Calculated properties

| Formula | Space group | System | Functional | Remark | Result | experiment |
|---|---|---|---|---|---|---|
| In5Au | Cmmm, #65 | - | PET-OMat-S (machine-learned potential) | without LO-TO splitting | highest optical phonon frequency at Γ 103 cm-1 | - |
| NdS2 | P21/c, #14 | - | MACE-MPA-0 (machine-learned potential) | - | volume per atom 22.1 A^3/atom | NdS2 (P4/nmm): volume = 21.65 Å³/atom (diffraction) |
| CoRu3Sc2 | R-3m, #166 | uniaxially strained by +1% along [0001] | DFT-LDA | - | DOS within ~0.2 eV of EF 0.934 states/eV per atom; maximum spin magnetic moment on a single atom 0.000 μ_B; E_strain 1.171 meV atom⁻¹; uniaxial stress (tension positive) 2.513 GPa | - |
| RbAlSe2O8 | P-3m1 | at 12 GPa | optB88-vdW | doubtful | hole effective mass (harmonic mean over directions) 2.457 m_0 | - |
| Ni3PdPt2 | P3m1, #156 | - | GGA-PBEsol | - | C13 151.8 GPa; C33 379.2 GPa; C44 79.72 GPa; maximum spin magnetic moment on a single atom 0.840 μ_B; VRH Poisson's ratio 0.324; longitudinal sound velocity vl (polycrystalline) 5.026 km/s | - |
| GaCu6La2 | P-3m1, #164 | - | GGA-PBEsol | - | DOS within ~0.2 eV of EF 0.503 states/eV per atom | - |
| rock-salt GaTe | Fm-3m, #225 | +1.5% [001] uniaxial strain, lateral dimensions fixed | HSE06 hybrid DFT | - | calculated Eg 0.00 eV | unstrained GaTe (monoclinic layered, C2/m): band gap = 1.66 eV (photoluminescence) |
| Al5InNAs5 | P3m1, #156 | - | r2SCAN+D3(BJ) | - | volume per atom 21.3 A^3/atom | - |
| B3Al4As6Bi | Imm2 | - | GGA-PBEsol | - | calculated Eg 0.00 eV | - |
| Pt4Co3Fe2 | C2/m, #12 | - | GGA-PBEsol | - | lattice parameter along the a axis 8.263 Å; lattice parameter b 3.749 Å; c-axis length 7.863 Å; mass density 15.29 g/cc; mean distance to the closest neighbouring atom 2.570 Å; β (conventional cell) 107.5 degrees | - |
| NbHfS3Te | P3m1, #156 | uniaxially strained by +0.75% along [1-100] | rev-vdW-DF2 | doubtful | DOS within ~0.2 eV of EF 0.583 states/eV per atom | - |
| HgLiRbTe2 | I-4m2, #119 | - | PET-MAD-S 1.6 (machine-learned potential) | - | volume per atom 32.5 A^3/atom | - |
| C2H2N2O | Pnma, #62 | under an applied pressure of 1 GPa | r2SCAN+D3(BJ)-ATM | - | volume per atom 10.2 A^3/atom | - |
| C8H5ClN4 | P-1 | at 4.5 GPa | r2SCAN+D3(BJ) | - | electron effective mass m* 1.16 m_0 | - |
| Sc4TeS2 | Cmcm | +1.5% biaxial strain in the (010) plane | GGA-PBEsol | - | volume per atom 19.9 A^3/atom | - |
| Pd2TiZr2Si3 | Cmc21, #36 | - | optPBE-vdW | - | DOS within ~0.4 eV of EF 0.510 states/eV per atom | - |
| CClN | Imm2, #44 | - | r2SCAN+D4 | - | volume per atom 21.8 A^3/atom | CClN (Pmmn): volume = 21.63 Å³/atom (diffraction) |
| AlGa3As3Sb | R3m, #160 | -1.2% biaxial strain parallel to (0001) | r2SCAN meta-GGA | - | volume per atom 23.8 A^3/atom | - |
| ZrK3NaSe2S2 | Cmm2, #35 | - | r2SCAN meta-GGA | - | median of the energy distribution of optical transitions 6.044 eV | - |
| TaRuPb2O6 | P4/mmm, #123 | under an applied pressure of 15 GPa | r2SCAN meta-GGA | - | DOS within ~0.2 eV of EF 0.203 states/eV per atom; spin polarization near the Fermi level -88.67 %; maximum spin magnetic moment on a single atom 0.775 μ_B | - |
| Ag2Ir2Ca3SrN2 | Fmmm, #69 | - | r2SCAN meta-GGA | - | elastic Debye temperature θD 304.7 K | - |
| PdCo2SiO4 | Fmm2, #42 | +3% (001) biaxial strain, out-of-plane dimension fixed | mBEEF | - | net spin moment 0.75 Bohr magnetons per atom | - |
| AgNi2Sc3 | P4/mmm, #123 | -2.4% biaxial strain parallel to (100) | GGA-PBEsol | - | calculated Eg 0.00 eV | - |
| AlK2F6 | P-3m1, #164 | under an applied pressure of 15 GPa | PET-MAD-S 1.6 (machine-learned potential) | - | incompressibility 107 GPa | - |